PBEsol run on CsK3F4 (#221) finished: bulk elastic modulus = 30 GPa
PBEsol run on α-zirconium (#194), at 3 GPa finished: bulk elastic modulus = 108 GPa [measured: Zr (hcp, P63/mmc) at ambient pressure: bulk modulus 94.9 GPa]
PET-OMat-S (machine-learned potential) run on Ca2PCl (#166) finished: bulk elastic modulus = 34 GPa
PET-OMAD-S (machine-learned potential) run on 2H-copper indium oxide finished: bulk elastic modulus = 132 GPa
PBEsol run on YCd (#221) finished: bulk elastic modulus = 64 GPa
vdW-DF-cx run on Li4HI3 (Pm-3m) finished: bulk elastic modulus = 22 GPa
PBEsol run on pyrite iron diselenide finished: bulk elastic modulus = 146 GPa [measured: FeSe2 (marcasite type (ferroselite), Pnnm): bulk modulus 114.1 GPa (single crystal, 298 K, third-order Birch-Murnaghan fit, pressure derivative fixed at 4.6, X-ray diffraction under pressure)]
PBEsol run on antifluorite sodium selenide, +1% biaxial strain in the (001) plane finished: bulk elastic modulus = 24 GPa
PBE run on sodium hydride (#225), at 6 GPa finished: bulk elastic modulus = 44 GPa [measured: NaH (NaCl, Fm-3m) at ambient pressure: bulk modulus 19 GPa]
PBEsol run on Pd3Rh (#221) finished: bulk elastic modulus = 228 GPa
PBEsol run on calcium fluoride (#225) finished: bulk elastic modulus = 87 GPa [measured: bulk modulus 82 GPa]
PBE run on CaB6 (Pm-3m) finished: bulk elastic modulus = 150 GPa [measured: bulk modulus 170 GPa (powder, synchrotron XRD in a diamond anvil cell at room temperature)]
PBEsol run on LaAgSb2 (P4/nmm), at 2 GPa finished: bulk elastic modulus = 79 GPa [measured: LaAgSb2 (tetragonal ZrCuSiAs-type, P4/nmm): bulk modulus 67.5 GPa (powder, 300 K, synchrotron XRD under pressure)]
PBEsol run on aluminum hydride (#167), +0.75% biaxial strain in the (0001) plane finished: bulk elastic modulus = 35 GPa [measured: AlH3 (R-3c): bulk modulus 45.3 GPa (powder, synchrotron X-ray diffraction in a diamond anvil cell to about 50 GPa)]
PBEsol run on LaY3S4 (#221) finished: bulk elastic modulus = 99 GPa
PBEsol run on RbYS2 (#166), -2% biaxial strain in the (0001) plane finished: bulk elastic modulus = 52 GPa
PET-OMAD-S (machine-learned potential) run on Zn3CdS4 (#215) finished: bulk elastic modulus = 71 GPa
PBEsol run on Ba2TeS (P4/mmm) finished: bulk elastic modulus = 37 GPa
PBEsol run on Al2PAs (#115), -1% biaxial strain in the (001) plane finished: bulk elastic modulus = 83 GPa
PET-OMAD-S (machine-learned potential) run on tungsten phosphide (#109) finished: bulk elastic modulus = 247 GPa
EAM (force field) run on TaMo2 (#164) finished: bulk elastic modulus = 245 GPa
rev-vdW-DF2 run on TiOs (#221), on the lattice of HfOs finished: bulk elastic modulus = 122 GPa
PBEsol run on TaV3 (Fm-3m) finished: bulk elastic modulus = 196 GPa
PBEsol run on hcp zinc (#194) finished: bulk elastic modulus = 85 GPa [measured: bulk modulus 59 GPa]
PBEsol run on ScAlRh2 (#123) finished: bulk elastic modulus = 180 GPa
PBEsol run on ScNi2Si2 (#69) finished: bulk elastic modulus = 155 GPa
PBE run on Sr6SnPbO2 (#225) finished: bulk elastic modulus = 43 GPa
PBEsol run on zinc silicon nitride (#166), +0.8% biaxial strain in the (0001) plane finished: bulk elastic modulus = 239 GPa
PBEsol run on zinc-blende GaAs (F-43m), -0.5% uniaxial strain along [110] finished: bulk elastic modulus = 71 GPa [measured: unstrained GaAs (zincblende, F-43m): bulk modulus 77 GPa]
PBEsol run on rock salt calcium sulfide finished: bulk elastic modulus = 62 GPa [measured: bulk modulus 64 GPa (high-pressure equation of state)]
PET-OMAD-S (machine-learned potential) run on In4Sb3As (#215) finished: bulk elastic modulus = 43 GPa
PBEsol run on K2WCl6 (Fm-3m) finished: bulk elastic modulus = 17 GPa